Calculations on TlCu₄S₃ [P4/mmm] with DFT-PBE yield an E_f of -0.3 eV atom⁻¹. Calculations on SnMoS₄ [P3m1] with PET-OMat-S (machine-learned potential) (remark: doubtful: it includes the strain energy of another functional's geometry) yield an E_f of -0.4 eV atom⁻¹. Calculations on YGa₂N₃ [P2₁/m] with DFT-r2SCAN yield a cell volume per atom of 13 Å³/atom. Calculations on AlCl₃ [C2/m] (ε = +1% along [010], all other strain components zero) with PBE+D3(BJ) yield an elastic strain energy of 0.443 meV/atom and a uniaxial normal stress (compression negative) of 0.724 GPa. With PBE+D3(BJ), we obtain for WMoS2Se2 [P-6m2] (remark: without LO-TO splitting) a highest Γ-point phonon frequency of 424 cm⁻¹. Calculations on cubic perovskite KTaO₃ with MACE-MPA-0 (machine-learned potential) (remark: without LO-TO splitting) yield a highest Γ-point phonon frequency of 487 cm⁻¹. Measurements on KTaO3 (Pm-3m) find a highest zone-centre phonon of 546 cm⁻¹ (single crystal, 300 K, hyper-Raman scattering). With DFT-PBE, we obtain for CdSnSTe [R3m] (remark: doubtful) a near-Fermi-level density of states (DOS, window half-width ≈ 0.2 eV) of 0.083 states/eV per atom. Calculations on In3GaO6 [R3] (+1.5% shear strain between [11-20] and [0001]) with DFT-PBE (remark: doubtful) yield a direction-averaged hole mass mh (harmonic mean) of 1.650 mₑ. Calculations on Zn2HfGeO6 [R3] with SevenNet-0 (machine-learned potential) (remark: without LO-TO splitting) yield a highest Γ-point phonon frequency of 719 cm⁻¹. Calculations on Mg₂ZnO₃ [P-3m1] with DFT-r2SCAN (remark: without LO-TO splitting) yield a highest Γ-point phonon frequency of 635 cm⁻¹. Calculations on LuAlO₃ [Imma] (+4.5% [100]/[010] shear strain) with DFT-r2SCAN yield a direction-averaged hole mass mh (harmonic mean) of 1.004 mₑ, an elastic strain energy of 6.027 meV/atom and a shear component of the stress tensor of 4.485 GPa. Calculations on Bi₂AsPO₈ [C2] with DFT-r2SCAN yield a calculated minimum vertical band gap of 3.999 eV. Calculations on Ti₃HfCAs₃ [R3m] with DFT-PBE yield a near-Fermi-level density of states (DOS, window half-width ≈ 0.2 eV) of 0.548 states/eV per atom. Calculations on NaAuRe₂O₈ [I-4] with DFT-PBEsol yield a cell volume per atom of 14 Å³/atom. With DFT-PBE, we obtain for Cu₃TeS₃Cl [R3m] (remark: doubtful) a low-frequency dielectric constant of 14. Calculations on ScPb2SbO6 [Imm2] with MACE-MPA-0+D3(BJ) (machine-learned potential) yield a cell volume per atom of 14 Å³/atom. Calculations on a 2D sheet of Tl₂O with WC yield an average two-dimensional elastic modulus E2D of 30.43 N/m. Calculations on SiGe [Pmma] (biaxial ε∥ = +3%, (010) plane) with DFT (LDA) (remark: without LO-TO splitting) yield a highest Γ-point phonon frequency of 451 cm⁻¹. In the lab, Si0.5Ge0.5 (diamond-type random alloy, Fd-3m) shows a highest zone-centre phonon of 490 cm⁻¹ (film, 300 K, Raman scattering). Calculations on AgGaTe₂ [I-42d] with MACE-MPA-0 (machine-learned potential) yield a bulk modulus B0 of 37 GPa. In experiments on it, the bulk modulus is 35.7 GPa (chalcopyrite). Calculations on CaIrO3-type Ga2O3 [Cmcm] with DFT-PBE yield a cell volume per atom of 10 Å³/atom. In experiments on Ga2O3 (C2/m), the volume is 10.44 Å³/atom (273 K, diffraction). Calculations on Au₂V₃S₆Te [P-62m] (using the Ag₂V₃S₆Te cell parameters) with WC (remark: doubtful: the average over energy may be far from the value at the Fermi level itself, and can even change the other way) yield a near-Fermi-level density of states (DOS, window half-width ≈ 0.4 eV) of 0.448 states/eV per atom. Calculations on SnSiC₂ [P3m1] (ε_[0001] = -1%, uniaxial) with DFT-PBEsol yield a cell length a of 3.328 Å, a unit cell dimension c of 16.25 Å, a density ρ of 5.461 g cm⁻³, an average distance from each atom to its closest neighbor of 1.974 Å, a shortest bond length from Sn to its first coordination sphere of 2.089 Å and a maximum distance from Sn to its first-shell neighbors of 2.183 Å. Calculations on In₈Te₂Se₃S₃ [Pm] (biaxial ε∥ = +1.5%, (001) plane) with HSE06@PBE yield a calculated electronic band gap of 0.8 eV. With DFT-HSE06, we obtain for Mg₂ZrGeO₆ [R3] a calculated electronic band gap of 5.5 eV.